First-principles data

Within r²SCAN, BaGe7P12 (space group R-3) is found to have an electron effective mass of 0.60 m₀. Within GGA-PBEsol, double perovskite Ba2MnWO6 (space group Fm-3m) (remark: not the ground state) is found to have a Poisson's ratio from the Hill-averaged bulk and shear moduli of 0.305, a speed of sound (longitudinal, polycrystalline) of 4.954 km/s, a polycrystalline shear wave velocity of 2.625 km/s and a Debye temperature from elastic wave velocities of 366.8 K. Hf2Co2Cu (space group P4/mbm) (on the lattice of Hf2Co2Au) was studied in PET-OMat-S (machine-learned potential), where its B_0 equals 121 GPa. LuFeSi (space group P-62m) was studied in GGA-PBEsol, where its B_0 equals 104 GPa. LiAlSiS4 (space group I-4) was studied in DD-RSH-CAM, where its theoretical smallest valence-to-conduction band gap at the same k-point equals 5.447 eV. Within WC, Zr2Ru3CoSi2Ge (space group Amm2) is found to have an electronic density of states near the Fermi level (within about 0.2 eV) of 0.606 states/eV per atom. Within r²SCAN, LaY2Co2B2O3 (space group I4/mmm) (biaxial ε_∥ = -0.5%, (001) plane) is found to have an electronic density of states near the Fermi level (within about 0.2 eV) of 0.284 states/eV per atom, a strain energy of 0.649 meV/atom and an average of the two in-plane principal stresses (tension taken as positive) of -1.568 GPa. Within MACE-MPA-0 (machine-learned potential), RuPt2AgIr4 (space group R-3m) is found to have a lowest zone-centre optic mode frequency (negative when imaginary) of -61.55 cm-1. Within GGA-PBEsol, ordered Mg0.5Zn0.5S (space group Pmc21) (ε_[010] = -2.4%, uniaxial) is found to have an electron effective mass of 0.22 m₀. Within GGA-PBEsol, ordered Ti0.75Hf0.25C (space group Cmmm) is found to have an electronic density of states near the Fermi level (within about 0.2 eV) of 0.151 states/eV per atom. NiRuF6 (space group P312) (-1% uniaxial strain along [1-100]) was studied in r²SCAN, where its lattice parameter a equals 4.789 angstrom, its length of lattice vector c equals 4.627 angstrom, its mass density equals 4.904 g/cm³, its nearest-neighbor distance averaged over all atoms equals 1.940 angstrom, its minimum first-shell coordination distance d_min of Ru equals 1.924 angstrom and its longest Ru bond length in the first coordination shell equals 1.952 angstrom. HfAu4 (space group I4/mmm) was studied in AM05, where its volume per atom equals 17.5 A^3/atom. Within OFR2, Fe4IrNiGe2 (space group P-4m2) is found to have an electronic density of states near the Fermi level (within about 0.2 eV) of 0.472 states/eV per atom, a spin polarization near E_F of -9.84 % and a largest atomic spin magnetic moment of 2.689 μB. PbRuO3 (space group P21/m) (at 4 GPa) was studied in HSE06+D3, where its volume per atom equals 12.6 A^3/atom. SbOBr (antimony oxybromide) (space group P4/nmm) was studied in r²SCAN+D4, where its theoretical smallest valence-to-conduction band gap at the same k-point equals 2.559 eV. Al5S6 (space group C2/m) (in the unit cell of Sc5S6) was studied in r²SCAN, where its nearest-neighbor distance averaged over all atoms equals 2.465 angstrom and its average distance from the Al site to its 6 nearest neighbors equals 2.573 angstrom. Within GAM, K5PtAuO2 (space group P4/mmm) is found to have a modulus of rigidity (Hill average) of 11.91 GPa, a Young's modulus (Voigt–Reuss–Hill average) of 30.05 GPa, an elastic stiffness constant C11 of 41.46 GPa, an elastic stiffness constant C12 of 6.00 GPa, an elastic stiffness constant C13 of 9.27 GPa and an elastic stiffness constant C33 of 61.02 GPa. HfTiNbN3 (space group P3m1) was studied in HSE, where its electronic density of states near the Fermi level (within about 0.2 eV) equals 0.305 states/eV per atom. Within RPA@r²SCAN, GaB2P3 (space group Imm2) is found to have an enthalpy of formation of -0.37 eV/atom. ordered MgP0.5Sb1.5 (space group Cmc21) was studied in GAM, where its B_0 equals 32 GPa. Within r²SCAN, AuCu3-type YSn3 is found to have a lattice parameter a of 4.697 angstrom, a mass density of 7.131 g/cm³ and a nearest-neighbor distance averaged over all atoms of 3.321 angstrom. Experiment gives it a = 4.667 Å (experimental value quoted from Kawashima et al.). Within AM05, Fe2S3N (space group C2/m) (C2/m configuration, 50% heteroatomic pairs) is found to have a theoretical bandgap of 0.00 eV. TiSi4C4Sn (space group Cm) was studied in r²SCAN, where its mass density equals 3.951 g/cm³, its nearest-neighbor distance averaged over all atoms equals 1.911 angstrom, its lattice parameter a equals 10.41 angstrom, its lattice constant b equals 3.141 angstrom, its length of lattice vector c equals 8.781 angstrom and its β (conventional cell) equals 106.9 degrees. Within GGA-PBEsol, Sc2CS (space group R-3m) is found to have an enthalpy of formation of -1.40 eV/atom. Mn16SnGe (space group C2/m) was studied in r²SCAN, where its mass density equals 8.812 g/cm³, its nearest-neighbor distance averaged over all atoms equals 2.327 angstrom, its lattice parameter a equals 8.332 angstrom, its lattice constant b equals 7.556 angstrom, its length of lattice vector c equals 7.070 angstrom and its β (conventional cell) equals 115.0 degrees. Within HSE12s, CoIn2TiO6 (space group R3) (biaxial ε_∥ = +2.25%, (0001) plane) is found to have a theoretical bandgap of 0.45 eV. Within HSE, cubic silicon diphosphide is found to have an electronic density of states near the Fermi level (within about 0.4 eV) of 0.079 states/eV per atom. La3Y3P2As4 (space group C2) was studied in r²SCAN, where its minimum first-shell coordination distance d_min of As equals 2.931 angstrom and its longest As bond length in the first coordination shell equals 3.057 angstrom. Within rVV10, C6H8FNSe2 (space group P41) is found to have a volume per atom of 10.3 A^3/atom. Within PET-OMAD-S (machine-learned potential), Sc4Ir2Tl (space group R-3m) is found to have a B_0 of 112 GPa. Within MEAM (force field), MnNi2 (space group C2/m) (+0.75% uniaxial strain along [010]) is found to have a volume per atom of 11.5 A^3/atom. NiAu2In3 (space group P3m1) was studied in SevenNet-l3i5 (machine-learned potential) (remark: without LO-TO splitting), where its ω_max(Γ) equals 196 cm-1.